Calculated properties

compound	space group	functional	result	experiment
LaPoF	P6$_3$/mmc, No. 194	DFT (r2SCAN)	electron mass (in the ab plane) 0.39 m_e; electron mass (along c) 0.31 m_e	-
ScAuAl	P-62c	DFT (r2SCAN)	nearest neighbours (Au–Al) 2.62 Å; nearest neighbours (Sc–Au) 2.84 Å	-
TlCr$_3$S$_5$	C2/m, No. 12	DFT (r2SCAN)	shear modulus 35.5 GPa; Young's modulus 88.4 GPa; Poisson ratio 0.24; density 5.00 g/cm³; hydrostatic bulk modulus 56.3 GPa; universal anisotropy index 0.42	-
CaCoSi$_2$O$_6$ pyroxene	-	r2SCAN+U	largest spin moment within a sphere 2.63 μB	ordered moment 3.3 μB (for Co, neutron powder diffraction)
BaGaBi	P3m1, No. 156	r2SCAN+rVV10	electron mass (in the ab plane) 0.26 m_e; electron mass (along c) 0.50 m_e	-
Hf$_3$CoIr$_2$	Cmmm, No. 65	DFT (r2SCAN)	sizes of spin moments (with spin-orbit coupling, Co) 1.67 μB	-
NaBaCrCl$_6$	P312, No. 149	hybrid DFT (HSE06)	calculated band gap 4.19 eV	-
Ca$_2$NiPtZn	Imm2, No. 44	DFT (r2SCAN)	nearest neighbours (Ni–Zn) 2.46 Å; nearest neighbours (Pt–Zn) 2.59 Å; nearest neighbours (Ca–Ni) 2.97 Å	-
NaNiF3	Cmcm	hybrid DFT (HSE06)	sizes of the largest moments within atomic spheres (Ni) 1.75 μB	NaNiF3 (perovskite, Pnma): ordered moment 2.2 μB (for Ni, neutron diffraction)
Ba$_8$AgAu$_3$	R$\bar{3}$m, No. 166	r2SCAN+rVV10	mean Bader basin volume (Ba) 47.4 Å³; mean Bader basin volume (Ag) 49.5 Å³; mean Bader basin volume (Au) 48.9 Å³	-
Ba6SrZr(BO3)6	R-3	DFT (r2SCAN)	electrons per atom (filled shells, Ba 5p) 5.9; band centre from the valence band top (filled shells, Ba 5p) -10.51 eV; electrons per atom (filled shells, Zr 4d) 1.8; band centre from the valence band top (filled shells, Zr 4d) -3.99 eV; electrons per atom (filled shells, B 2p) 1.1; band centre from the valence band top (filled shells, B 2p) -3.90 eV	-
Ti$_4$Ni$_2$O	Fd$\bar{3}$m, No. 227	DFT (r2SCAN)	plasma frequency 1.77 eV; rms Fermi velocity 1.51 ×10⁵ m/s; resistivity times mean free path 28.0 ×10⁻¹⁶ Ω m²; spin polarisation of current 24 %	-
K$_3$Zn$_2$NiF$_9$	P$\bar{3}$m1, No. 164	r2SCAN+U	quadrupole coupling size (Ni) 0.048 MHz; highest NQR line (Ni) 0.024 MHz	-
C$_{15}$H$_{30}$O$_4$	P1, No. 1	hybrid DFT (HSE06)	calculated least direct gap 7.01 eV; calculated band gap with spin-orbit coupling 6.89 eV	-
U$_2$Pt$_2$In	P4/mbm, No. 127	DFT (r2SCAN)	states at the Fermi level per eV per atom of its element (U 6d) 0.59; states at the Fermi level per eV per atom of its element (U 5f) 1.44; states at the Fermi level per eV per atom of its element (Pt 5d) 0.16; states at the Fermi level per eV per atom of its element (In 5s) 0.021; states at the Fermi level per eV per atom of its element (In 5p) 0.37	-
Ni8Al2Sb	C2/m	DFT (r2SCAN)	permittivity at 633 nm (ε1) -7.3; permittivity at 633 nm (ε2) 16	-
SrMgI4	P2/m	r2SCAN+rVV10	electron mass (along b) 0.29 m_e; electron mass (along c) 0.38 m_e; electron mass (along a) 0.68 m_e	-
La9ScIn2	P4/mmm	DFT (r2SCAN)	quadrupole coupling size (In) 31.7 MHz; highest NQR line (In) 5.29 MHz	-
NaPa(AsO$_4$)$_2$	I$\bar{4}$m2, No. 119	DFT (r2SCAN)	formation energy -2.20 eV per atom	-
RbTl2UCl8	P2/m	r2SCAN+rVV10	magnetisation 0.030 T	-
CrTiS3	R-3	DFT (r2SCAN)	calculated whole band gap of the insulating spin 1.37 eV	-
Na₂PtCl₂F₄	C2/m, #12	r2SCAN + spin-orbit coupling	valence spin splitting 0.00 meV; valence spin splitting coefficient α 0.00 eV Å; conduction spin splitting 0.00 meV; conduction spin splitting coefficient α 0.00 eV Å	-
ZnTiN2	P3m1	DFT (r2SCAN)	mean Bader basin volume (Zn) 10.2 Å³; mean Bader basin volume (Ti) 7.3 Å³; mean Bader basin volume (N) 12.4 Å³	-
HfZrRu	I4mm, No. 107	DFT (r2SCAN)	unscreened plasma energy of free electrons 4.45 eV; least unscreened plasma energy over polarisations 3.09 eV; lowest plasmon 13.28 eV; sunlight absorbed by an opaque piece 44 %; daylight through a 10 nm film 18 %; width of hyperbolic range 0.00 eV	-